PBE run on aluminium nitride finished: volume = 10.7 Å³/atom [measured: volume = 10.43 Å³/atom (diffraction)]
PBEsol run on InGaAs2 in Pm finished: volume = 25.4 Å³/atom
PBE+U run on V2Fe2MnO8 in #64 finished: volume = 12.2 Å³/atom
PBE+U run on Ca2LaMn3O7 in Pmmm finished: volume = 13.9 Å³/atom
CHGNet 0.3.0 (machine-learned potential) run on zirconium(III) nitride in #194, -0.5% equibiaxial strain in (0001) finished: volume = 12.2 Å³/atom [measured: unstrained ZrN (Fm-3m): volume = 11.99 Å³/atom (diffraction)]
PET-MAD-S 1.6 (machine-learned potential) run on orthorhombic perovskite barium metatitanate, +1.2% equibiaxial strain in (001) finished: volume = 13.3 Å³/atom [measured: unstrained BaTiO3 (Amm2): volume = 12.87 Å³/atom (diffraction)]
PET-OMat-S (machine-learned potential) run on magnesium germanium nitride in #156 finished: volume = 12.3 Å³/atom
PBE run on sodium bismuth disulfide in #166, -0.5% equibiaxial strain in (0001) finished: volume = 24.3 Å³/atom
r2SCAN+rVV10 run on molybdenum finished: volume = 15.6 Å³/atom [measured: volume = 15.59 Å³/atom (diffraction)]
PET-OMat-S+D3(BJ) (machine-learned potential) run on LaLuAl2O6 in P-3m1, at 12 GPa finished: volume = 11.5 Å³/atom
rev-vdW-DF2 run on ZrCl3 in P63/mcm, +1.6% biaxial strain in the (0001) plane finished: volume = 27.3 Å³/atom [measured: unstrained ZrCl3 (C2/m): volume = 40.84 Å³/atom (diffraction)]
SevenNet-l3i5 (machine-learned potential) run on RuTiBa2O6 in #225, initial space group: Fm-3m finished: volume = 13.2 Å³/atom
MACE-MPA-0 (machine-learned potential) run on FeCo2NiB4 in Pm finished: volume = 7.8 Å³/atom
SevenNet-l3i5 (machine-learned potential) run on PbZrSi2O8 in #47 finished: volume = 11.2 Å³/atom
PBEsol run on LaY3N4 in Cmmm, +2% biaxial strain in the (001) plane finished: volume = 15.7 Å³/atom
GFN1-xTB (tight binding) run on In7P5As2 in #160, +2.4% [0001] uniaxial strain finished: volume = 27.2 Å³/atom
PBE run on high quartz (silicon(IV) oxide), +0.8% equibiaxial strain in (11-20) finished: volume = 14.1 Å³/atom [measured: unstrained SiO2 (P6222): volume = 13.23 Å³/atom (diffraction)]
LDA run on Ge2C3 in R3m finished: volume = 10.8 Å³/atom
r2SCAN run on SnSi5C6 in #156, under 4.5 GPa finished: volume = 11.0 Å³/atom
GFN1-xTB (tight binding) run on spinel magnesium gallium oxide, -1% equibiaxial strain in (001) finished: volume = 11.0 Å³/atom
PBE+U run on BaNi2B2O7 in Cmcm finished: volume = 12.6 Å³/atom
PET-OMat-S (machine-learned potential) run on Al10CoTi5 in #99 finished: volume = 15.5 Å³/atom
PET-OMAD-S (machine-learned potential) run on La2Sb in I4/mmm finished: volume = 31.7 Å³/atom [measured: volume = 32.32 Å³/atom (diffraction)]
PBEsol run on GaInN2 in #8, -1.5% [001] uniaxial strain finished: volume = 13.2 Å³/atom